[DFT-PBE] monoclinic H₆Si₅O₇ (space group C2, monoclinic): cell volume per atom = 21 Å³ per atom
[r²SCAN+U] triclinic Mn₃O₅ (space group P1̄, triclinic): cell volume per atom = 11 Å³ per atom
[r²SCAN+rVV10] BaMgBiI (space group P-3m1): cell volume per atom = 40 Å³ per atom
[DFT-HSE06] tetragonal CuNaSe (space group P4/nmm, tetragonal): cell volume per atom = 19 Å³ per atom; vs observed: volume 19.11 Å³/atom (diffraction)
[DFT-r2SCAN] trigonal SnTl₆I₁₀ (space group P3̄1c, trigonal): cell volume per atom = 39 Å³ per atom
[DFT-PBE] Rb2Te (space group P4/nmm): cell volume per atom = 49 Å³ per atom
[r²SCAN+U] triclinic Co₂Cs₂O₅ (space group P1, triclinic): cell volume per atom = 21 Å³ per atom
[DFT-PBEsol] trigonal Cu₂Rh (space group P3̄m1, trigonal): cell volume per atom = 12 Å³ per atom
[DFT-r2SCAN] rhombohedral Fe₃Mn₄NiO₈ (space group R3̄m, rhombohedral): cell volume per atom = 10 Å³ per atom
[DFT-r2SCAN] Ba2TiVS6 (space group P-3m1): cell volume per atom = 23 Å³ per atom
[DFT-r2SCAN] Sr3Ru8Ge8 (space group C222), no spin: cell volume per atom = 21 Å³ per atom
[r²SCAN+rVV10] monoclinic Sc₃Pt₂Rb₃S₁₀ (space group Cm, monoclinic): cell volume per atom = 25 Å³ per atom